Compound  Symmetry  Case  Method  Remark  Result  measured
N1 Y5  No. 166  [1-100] axis strained uniaxially by -2.25%  r²SCAN  -  lattice constant a 3.487 Å; lattice constant c 44.83 Å; density 4.765 g/cm³; mean distance to the nearest neighbour 2.943 Å; shortest distance from Y to its first shell of neighbours 2.400 Å; longest distance from Y to its first shell of neighbours 3.791 Å  -
Al1 Bi1 Te1  No. 36  -  OFR2  doubtful: it includes the strain energy of another functional's geometry  formation energy -0.12 eV/atom  -
Mg2LaTaO6  R-3  -  GGA-PBEsol  -  median energy of the optical transitions 8.091 eV  -
Ba2 Bi1 K2 Sb1  No. 99  -  HSE  -  theoretical smallest direct gap 1.119 eV  -
NbSe2 (niobium diselenide)  No. 194  -  rev-vdW-DF2  -  volume 21.5 Å³/atom  NbSe2 (P-6m2): volume = 22.24 Å³/atom (diffraction)
Cu1 Pd2 Zr1  No. 139  -  r²SCAN  -  lattice constant a 3.982 Å; lattice constant c 7.835 Å; density 9.826 g/cm³; mean distance to the nearest neighbour 2.793 Å  -
Al1 N3 Nb4  No. 194  -  r²SCAN  -  density 7.333 g/cm³; mean distance to the nearest neighbour 2.265 Å; lattice constant a 3.074 Å; lattice constant c 24.38 Å; mean distance from the Nb site to its first shell of neighbours 2.193 Å  -
Cr1 Ta2 Zn1  No. 123  -  HSE  -  density of states within about 0.2 eV of the Fermi level 0.225 states/eV per atom; mean Fermi velocity 3.442 10⁵ m/s; shear modulus (Hill average) 90.42 GPa; Young's modulus (Hill average) 235.1 GPa; elastic constant C11 346.9 GPa; elastic constant C12 126.3 GPa  -
Ga2 N4 Sc1 Y1  No. 119  -  mBJ  -  onset of strong absorption (10 per μm) 3.456 eV; reflectance at 589 nm 22.79 %; refractive index at 589 nm 2.827; extinction coefficient at 589 nm 0.000; refractive index at 193 nm 2.461; extinction coefficient at 193 nm 1.880  -
MgCu2SiS4  Pmn21  -0.75% biaxial strain in the (100) plane  DFT-LDA  -  mean electron effective mass 0.25 m_e  -
SO2 (sulfur dioxide)  No. 41  at 0.5 GPa  GW (G₀W₀@r2SCAN)  -  theoretical smallest direct gap 7.413 eV  -
Ni1 Pd1 Si1 Sr1  No. 160  -  DFT-LDA  doubtful: it includes the strain energy of another functional's geometry  formation energy -0.59 eV/atom  -
O2 Sb1 Ti3  No. 164  at 12 GPa  r²SCAN  -  volume 12.1 Å³/atom  -
Mn4 Si1 V3  No. 166  -  MVS  doubtful  density of states within about 0.2 eV of the Fermi level 0.597 states/eV per atom; spin polarisation near the Fermi level 25.64 %; largest spin moment on one atom 2.289 μB  -
NiAu5Ag2  I4/mmm  -  GGA-PBEsol  -  elastic constant C33 192.9 GPa; elastic constant C44 50.86 GPa; Poisson's ratio (Hill average) 0.402; longitudinal speed of sound in a polycrystal 3.584 km/s; transverse speed of sound in a polycrystal 1.450 km/s; elastic Debye temperature 193.7 K  -
Au6ZnGa  Cmmm  -  GGA-PBEsol  -  volume 16.4 Å³/atom  -